Calculations on Sc₄Y₃N₇ [R3m] with GGA-PBEsol yield a cell volume per atom of 12 Å^3/atom.
Calculations on LaCl [R3̄m] with r²SCAN+D3(BJ) yield a cell volume per atom of 33 Å^3/atom.
Calculations on Al4Te2SeS [Pm] with GGA-PBE yield a cell volume per atom of 29 Å^3/atom.
Calculations on CrAs [Pnma] (biaxially strained by -0.8% in the (100) plane) with PET-OMat-S (machine-learned potential) yield a cell volume per atom of 15 Å^3/atom. In the lab, unstrained CrAs (Pnma) shows a volume of 15.57 Å³/atom (diffraction).
With PET-MAD-S 1.6+D3(BJ) (machine-learned potential), we obtain for Sb4S3Se3 [P21/m] (+1% biaxial strain in the (001) plane) a cell volume per atom of 26 Å^3/atom.
With GGA-PBE, we obtain for TiSrO₃ [P4mm] a cell volume per atom of 12 Å^3/atom. In experiments on TiSrO3 (Pm-3m), the volume is 11.91 Å³/atom (diffraction).
Calculations on MoCrMg₂O₈ [Amm2] with GGA-PBEsol yield a cell volume per atom of 13 Å^3/atom.
With GGA-PBE, we obtain for CsRbPtCl3Br3 [R3m] a cell volume per atom of 34 Å^3/atom.
With PET-MAD-S 1.6 (machine-learned potential), we obtain for Cu2ZnSnSe4 [I-42m] (+0.5% biaxial strain in the (100) plane) a cell volume per atom of 23 Å^3/atom. Experimentally, unstrained Cu2ZnSnSe4 (I-42m) has a volume of 22.93 Å³/atom (diffraction).
With r²SCAN, we obtain for ordered InTe₀.₂₅Se₀.₅S₀.₂₅ [Fmm2] (biaxially strained by -2% in the (001) plane) a cell volume per atom of 28 Å^3/atom.
With PET-MAD-S 1.6 (machine-learned potential), we obtain for In₂CaSi₂ [P4mm] a cell volume per atom of 28 Å^3/atom.
With r²SCAN, we obtain for V₄CN₃ [Pm3̄m] (under 7.5 GPa) a cell volume per atom of 8 Å^3/atom.
Calculations on Hg7Se2Te5 [R3m] with Stillinger-Weber (force field) yield a cell volume per atom of 32 Å^3/atom.
With GGA-PBE, we obtain for MoPdGe [P-62m] a cell volume per atom of 15 Å^3/atom.
With revPBE, we obtain for ordered SnZr₀.₅Ti₀.₅O₃ [P4mm] a cell volume per atom of 15 Å^3/atom.
With GGA-PBEsol, we obtain for RbCsO [F4̄3m] (biaxially strained by -1.5% in the (001) plane) a cell volume per atom of 27 Å^3/atom.
Calculations on CSi7 [P-43m] with PET-OMat-S (machine-learned potential) yield a cell volume per atom of 18 Å^3/atom.
With GGA-PBE, we obtain for ordered Cd₀.₂₅Zn₀.₇₅O [Cm] (biaxially strained by +0.75% in the (001) plane) a cell volume per atom of 14 Å^3/atom.
With r²SCAN, we obtain for beta-Si₃N₄ (uniaxial strain ∥ [0001]: +2%) a cell volume per atom of 11 Å^3/atom. In the lab, unstrained Si3N4 (P63/m) shows a volume of 10.39 Å³/atom (150 K, diffraction).
With BLYP, we obtain for MnSe [R3̄m] (under 4 GPa) a cell volume per atom of 20 Å^3/atom. Measurements on MnSe (P63mc) at ambient pressure find a volume of 24.70 Å³/atom (diffraction).
Calculations on Cs₂FCl [R3̄m] (biaxially strained by +2.4% in the (0001) plane) with r²SCAN yield a cell volume per atom of 35 Å^3/atom.
Calculations on WRuCN [P3m1] with SevenNet-l3i5 (machine-learned potential) yield a cell volume per atom of 11 Å^3/atom.
Calculations on ordered ZnIn₀.₅Al₁.₅O₄ [R3̄m] (under 4 GPa) with r²SCAN yield a cell volume per atom of 10 Å^3/atom.
With GGA-PBE, we obtain for Pt₂Ge [P6₃/mmc] a cell volume per atom of 16 Å^3/atom.
Calculations on Ba3NBi [P63/mmc] with GGA-PBE yield a cell volume per atom of 36 Å^3/atom.
Calculations on PtTiZrSe₆ [R3] with rev-vdW-DF2 yield a cell volume per atom of 23 Å^3/atom.
With r²SCAN, we obtain for TiSi₂ [Fm3̄m] a cell volume per atom of 17 Å^3/atom. Experimentally, TiSi2 (Fddd) has a volume of 14.14 Å³/atom (diffraction).
Calculations on SnGe7 [Pmm2] (-0.8% biaxial strain in the (001) plane) with GGA-PBE yield a cell volume per atom of 25 Å^3/atom.
With PET-MAD-S 1.6 (machine-learned potential), we obtain for elpasolite LaNaCs₂Cl₆ [Fm3̄m] a cell volume per atom of 33 Å^3/atom.
Calculations on ordered Ga₀.₂Sc₀.₈N [R3m] with PET-OMat-S (machine-learned potential) yield a cell volume per atom of 14 Å^3/atom.
With MACE-MPA-0 (machine-learned potential), we obtain for BiK₃Cl₆ [Fm3̄m] a cell volume per atom of 37 Å^3/atom.
Calculations on NbYO₄ [P4̄m2] (under 20 GPa) with r²SCAN yield a cell volume per atom of 10 Å^3/atom. In the lab, NbYO4 (C2/c) at ambient pressure shows a volume of 12.22 Å³/atom (diffraction).